Computed values

Within DFT (LDA), trigonal InGaSb2 (space group P3m1) (at 2 GPa) is found to have a mean atomic volume of 29.9 Å^3/atom. PbSiGe2 (space group P-4m2) was studied in PET-OMat-S (machine-learned potential), where its mean atomic volume equals 27.2 Å^3/atom. rutile TiO2 (space group P42/mnm) (-3% biaxial strain in the (001) plane) was studied in GFN1-xTB (tight binding), where its mean atomic volume equals 8.9 Å^3/atom. In the lab, unstrained TiO2 (P42/mnm) shows a volume of 10.40 Å³/atom (diffraction). Within DFT-r2SCAN, AlB3N4 (space group P-4m2) (-3% biaxial strain in the (110) plane) is found to have a mean atomic volume of 6.6 Å^3/atom. Within rigid-ion Morse (force field), Ba2SrO3 (space group P-3m1) (at 4 GPa) is found to have a mean atomic volume of 18.4 Å^3/atom. cubic tungsten phosphide (WP) (space group F-43m) was studied in DFT-PBE, where its mean atomic volume equals 19.9 Å^3/atom. Experimentally, WP (Pnma) has a volume of 14.39 Å³/atom (diffraction). Within PET-OMat-S (machine-learned potential), trigonal Ge4SnC3 (space group P3m1) (+1% biaxial strain in the (0001) plane) is found to have a mean atomic volume of 16.4 Å^3/atom. Within DFT (LDA), Ru2Ir3Si10 (space group I4/mmm) is found to have a mean atomic volume of 15.0 Å^3/atom. A15 Mo3Os (space group Pm-3n) (+2.4% biaxial strain in the (001) plane) was studied in optB86b-vdW, where its mean atomic volume equals 15.8 Å^3/atom. In experiments on unstrained Mo3Os (Pm-3n), the volume is 15.34 Å³/atom (diffraction). orthorhombic TiSnGe2O8 (space group Cmmm) was studied in DFT-PBE, where its mean atomic volume equals 10.9 Å^3/atom. trigonal InGaP2 (space group P3m1) (-0.8% biaxial strain in the (0001) plane) was studied in GFN1-xTB (tight binding), where its mean atomic volume equals 23.8 Å^3/atom. Within MACE-MPA-0 (machine-learned potential), tetragonal Sr2CaTi2O7 (space group I4mm) (-0.75% uniaxial strain along [001]) is found to have a mean atomic volume of 12.9 Å^3/atom. Within DFT-PBE, cubic BaHfAl4 (space group F-43m) (+2% biaxial strain in the (111) plane) is found to have a mean atomic volume of 21.7 Å^3/atom. Within DFT (LDA), trigonal Sr3ZrTi2O9 (space group P-3m1) (+3% uniaxial strain along [0001]) is found to have a mean atomic volume of 12.4 Å^3/atom. SiC (space group P-6m2) was studied in PET-OMat-S (machine-learned potential), where its mean atomic volume equals 9.1 Å^3/atom. When SiC (R3m) is measured, the volume is 10.35 Å³/atom (diffraction). tetragonal lutetium tantalate (LuTaO4) (space group P-4m2) (at 5 GPa) was studied in DFT-PBE, where its mean atomic volume equals 11.2 Å^3/atom. Experimentally, LuTaO4 (P2/c) at ambient pressure has a volume of 11.92 Å³/atom (diffraction). Within MACE-MPA-0 (machine-learned potential), rhombohedral Ga2Al3P3As2 (space group R3m) (+1.5% uniaxial strain along [0001]) is found to have a mean atomic volume of 22.0 Å^3/atom. Within DFT-PBEsol, monoclinic W3MoO12 (space group Cm) (+1.2% uniaxial strain along [100]) is found to have a mean atomic volume of 14.0 Å^3/atom. alpha-tin (space group Fd-3m) was studied in DFT-PBEsol, where its mean atomic volume equals 35.0 Å^3/atom. When it is measured, the volume is 34.19 Å³/atom (diffraction). hexagonal Ti2SiPb (space group P-6m2) (-1.5% biaxial strain in the (0001) plane) was studied in DFT-PBEsol, where its mean atomic volume equals 18.9 Å^3/atom. titanium nitride (TiN) was studied in WC, where its mean atomic volume equals 9.3 Å^3/atom. Experimentally, TiN (Fm-3m) has a volume of 9.51 Å³/atom (diffraction). Ag2CuSn (space group Pmn21) (at 10 GPa) was studied in DFT-PBEsol, where its mean atomic volume equals 15.6 Å^3/atom. Within PET-OMat-S (machine-learned potential), rhombohedral RbAuC2N2 (space group R-3) is found to have a mean atomic volume of 27.5 Å^3/atom. In the lab, RbAuC2N2 (C2/c) shows a volume of 22.07 Å³/atom (diffraction). InCl (space group Cmcm) was studied in DFT (LDA), where its mean atomic volume equals 26.2 Å^3/atom. As measured, InCl (P213) has a volume of 29.56 Å³/atom (diffraction).